{"compound": "trigonal CsInSnF6", "space_group": "P312, trigonal", "method": "SevenNet-l3i5 (machine-learned potential)", "remark": "without LO-TO splitting", "highest Γ-point phonon frequency [cm^-1]": 506}
{"compound": "monoclinic Co4NiCu5", "space_group": "Cm, monoclinic", "method": "PET-OMat-S (machine-learned potential)", "remark": "without LO-TO splitting", "highest Γ-point phonon frequency [cm^-1]": 279}
{"compound": "tetragonal ScTiCu2", "space_group": "P4/mmm, tetragonal", "method": "PET-OMat-S (machine-learned potential)", "remark": "without LO-TO splitting", "highest Γ-point phonon frequency [cm^-1]": 231}
{"compound": "orthorhombic VSn2TaO8", "space_group": "Immm, orthorhombic", "method": "MACE-MPA-0 (machine-learned potential)", "remark": "without LO-TO splitting", "highest Γ-point phonon frequency [cm^-1]": 763}
{"compound": "monoclinic In3TiCu2O6", "space_group": "C2/m, monoclinic", "method": "MACE-MPA-0 (machine-learned potential)", "remark": "without LO-TO splitting", "highest Γ-point phonon frequency [cm^-1]": 628}
{"compound": "trigonal NaAgRuCl6", "space_group": "P312, trigonal", "method": "MACE-MPA-0 (machine-learned potential)", "remark": "without LO-TO splitting", "highest Γ-point phonon frequency [cm^-1]": 294}
{"compound": "Ti3MoGe2", "space_group": "P-3m1", "method": "PET-OMat-S (machine-learned potential)", "remark": "without LO-TO splitting", "highest Γ-point phonon frequency [cm^-1]": 303}
{"compound": "orthorhombic V6ReMn", "space_group": "Cmmm, orthorhombic", "method": "PET-OMat-S (machine-learned potential)", "remark": "without LO-TO splitting", "highest Γ-point phonon frequency [cm^-1]": 332}
{"compound": "CS2", "space_group": "P42/mnm", "method": "LDA", "remark": "without LO-TO splitting", "highest Γ-point phonon frequency [cm^-1]": 1520, "experimental value": "CS2 (Cmce): highest zone-centre phonon = 1530 cm⁻¹ (ATR infrared)"}
{"compound": "C6H11F6N2P", "space_group": "P21/c", "method": "rVV10", "remark": "without LO-TO splitting", "highest Γ-point phonon frequency [cm^-1]": 3233}
{"compound": "orthorhombic Ca2GeSe4", "space_group": "Cmmm, orthorhombic", "method": "PBEsol", "remark": "without LO-TO splitting", "highest Γ-point phonon frequency [cm^-1]": 242}
{"compound": "orthorhombic Hf2N2Se", "space_group": "Immm, orthorhombic", "method": "SevenNet-0+D3(BJ) (machine-learned potential)", "remark": "without LO-TO splitting", "highest Γ-point phonon frequency [cm^-1]": 584}